Simulation summary

We ran r²SCAN-L on CaCrO2 [P4/mmm] (on the lattice of CaCuO2) and found that its calculated bandgap is 0.00 eV.
We ran r²SCAN on Ge$_{4}$Pd$_{3}$ [C2/m] and found that its calculated bandgap is 0.00 eV.
When Al$_{10}$CuNi$_{8}$Rh [I4/mmm] is calculated with BEEF-vdW, the calculated bandgap is 0.00 eV.
When C$_{12}$H$_{4}$F$_{4}$Cl$_{2}$Se$_{2}$ [P-1] (uniaxial strain ∥ [010]: -1.5%, transverse dimensions constant) is calculated with HSE06+D3, the calculated bandgap is 2.61 eV.
When CdCu$_{2}$GeSe$_{4}$ [I-4] (same cell size and shape as Cu$_{2}$ZnGeSe$_{4}$) is calculated with B3PW91, the calculated bandgap is 1.44 eV. Experimentally, unstrained CdCu2GeSe4 (α, stannite type, I-42m) has a band gap of 1.2 eV.
We ran MS-B86bl on Al$_{5}$Fe$_{4}$Ir [P4/mmm] and found that its calculated bandgap is 0.00 eV.
We ran PBE0 on InAlPSb [P-4m2] and found that its calculated bandgap is 1.58 eV.
We ran PBEsol+SOC on D024 HfPd$_{3}$ and found that its calculated bandgap is 0.00 eV.
We ran WC on Sc6ZnS2 [P-62c] and found that its calculated bandgap is 0.00 eV.
We ran HSE06 on BaSb$_{3}$ [P2$_{1}$/c] and found that its calculated bandgap is 0.89 eV.
When PbGe14Si [P3m1] (at 1 GPa) is calculated with r²SCAN+rVV10, the calculated bandgap is 0.00 eV.
We ran HSE06 on Cd$_{6}$S$_{4}$SeTe [Cm] and found that its calculated bandgap is 1.21 eV.
When CdHgMgTe$_{3}$ [C222$_{1}$] is calculated with MN12-SX (remark: doubtful: differences from other cells or methods may come from unequal k-meshes, smearings or other settings), the calculated bandgap is 1.44 eV.
We ran SOGGA on Ag4S3 [I41/amd] and found that its calculated bandgap is 0.00 eV.
We ran TASK on C$_{7}$H$_{5}$N$_{3}$S$_{6}$ [P-1] and found that its calculated bandgap is 0.65 eV.
We ran RS-DDH on Br$_{2}$OS [P2$_{1}$/m] and found that its calculated bandgap is 4.12 eV.
We ran HSE06 on LiNOTi [Pmmn] and found that its calculated bandgap is 2.21 eV.
When Al$_{2}$Ga$_{2}$Lu [I4/mmm] (under biaxial strain of +1% in the (001) plane) is calculated with AM05, the calculated bandgap is 0.00 eV.
When CuHfSi [P6$_{3}$/mmc] is calculated with rVV10, the calculated bandgap is 0.00 eV.
We ran mBEEF on Cu$_{2}$V [Cmcm] and found that its calculated bandgap is 0.00 eV.
We ran GAM on HfInRhRu [P-43m] (under biaxial strain of -1.5% in the (111) plane) and found that its calculated bandgap is 0.00 eV.
We ran DD-RSH-CAM on CsKSeF6 [P312] and found that its calculated bandgap is 8.96 eV.
When CoNiRu$_{6}$ [Cmmm] is calculated with HSE06, the calculated bandgap is 0.00 eV.
When At$_{2}$CY$_{2}$ [P-3m1] is calculated with HSE06+D3(BJ), the calculated bandgap is 0.78 eV.
We ran rev-vdW-DF2 on InS [P6$_{3}$/mmc] (at p = 8 GPa) and found that its calculated bandgap is 1.12 eV. In experiments on InS (Pnnm) at ambient pressure, the band gap is 1.9 eV (single crystal, 300 K, optical measurements).
We ran PBEsol+DMFT on Zr2V2C3N [R-3m] and found that its calculated bandgap is 0.00 eV.
We ran HSE06 on ordered CaSn$_{0.5}$Ge$_{0.5}$O$_{3}$ [I4/m] and found that its calculated bandgap is 3.90 eV.
We ran HSE06 on Al$_{4}$As$_{2}$NP [P3m1] (at p = 2 GPa) and found that its calculated bandgap is 0.60 eV.
We ran BLYP on Fe4Al3 [I4/mmm] and found that its calculated bandgap is 0.00 eV.
When Kr [Im-3m] (at p = 1.5 GPa) is calculated with HSE06+D3, the calculated bandgap is 8.78 eV. When Kr (solid, Fm-3m) at ambient pressure is measured, the band gap is 11.7 eV.
We ran B3LYP on O$_{4}$SbV [Cmc2$_{1}$] (same cell size and shape as SbNbO$_{4}$) and found that its calculated bandgap is 3.41 eV.
When Cd$_{4}$Pb$_{3}$S$_{6}$Se [R3m] (same cell size and shape as Cd$_{4}$Hg$_{3}$S$_{6}$Se) is calculated with HSE06, the calculated bandgap is 1.35 eV.